Calculated properties

Al3Rh in Pm-3n by PBEsol => atomic volume 14.4 Å^3/atom
GaZnPdBa in Cm by PET-OMAD-S (machine-learned potential) => atomic volume 23.8 Å^3/atom
AcSCl in F-43m, biaxially strained by +0.5% in the (111) plane by PET-OMat-S (machine-learned potential) => atomic volume 29.4 Å^3/atom
Zn4CaSeTe4 in Imm2 by PBEsol => atomic volume 29.2 Å^3/atom
Zr2Hf2P in P-3m1 by SevenNet-l3i5 (machine-learned potential) => atomic volume 22.0 Å^3/atom
AlZn3 in P-1 by HISS => atomic volume 15.4 Å^3/atom
SnCu2Au2Sb in I4mm, biaxially strained by +1% in the (001) plane by r²SCAN => atomic volume 18.6 Å^3/atom
Y3AlN in Pm-3m, -0.8% biaxial strain in the (111) plane by TM => atomic volume 21.2 Å^3/atom
BeTe in P42/mnm by SevenNet-0 (machine-learned potential) => atomic volume 23.8 Å^3/atom
Zn3S2Se in Imm2 by HSE06 => atomic volume 21.0 Å^3/atom
SnAg2MgSSe3 in Cm by r²SCAN => atomic volume 26.5 Å^3/atom
half-Heusler SnPtZr by BEEF-vdW => atomic volume 22.2 Å^3/atom
YPSe4 in P-1 by HSE06+D3 => atomic volume 27.7 Å^3/atom
ZnCd4Se5 in R3m by PBEsol => atomic volume 26.9 Å^3/atom
Fe2Ba2OS2F2 in I4/mmm by HSE06 => atomic volume 18.2 Å^3/atom [experiment: volume = 18.03 Å³/atom (diffraction)]
Sn3S3Se2Te in P3m1 by LDA => atomic volume 24.0 Å^3/atom
SO2 (sulphur dioxide) in Aea2, at a pressure of 3 GPa by r²SCAN+D4 => atomic volume 14.5 Å^3/atom [experiment: SO2 (Aea2) at ambient pressure: volume = 18.45 Å³/atom (143 K, diffraction)]
AuWSe4 in P2/m by HSE03 => atomic volume 23.8 Å^3/atom
InZnNO in Pmc21 by PBEsol => atomic volume 13.6 Å^3/atom
LiInS2 in P3m1 by PBEsol => atomic volume 20.1 Å^3/atom [experiment: LiInS2 (Pna21): volume = 22.43 Å³/atom (diffraction)]
MnPtCaSi2 in I-4m2 by optB88-vdW => atomic volume 16.7 Å^3/atom
RbK3Ge2As4 in Cm by MACE-MPA-0 (machine-learned potential) => atomic volume 32.1 Å^3/atom
IrO2 in P42/mnm, -1.2% biaxial strain in the (110) plane by PET-OMAD-S (machine-learned potential) => atomic volume 10.3 Å^3/atom [experiment: unstrained IrO2 (P42/mnm): volume = 10.68 Å³/atom (diffraction)]
AlB2P2As in Imm2 by r²SCAN => atomic volume 15.0 Å^3/atom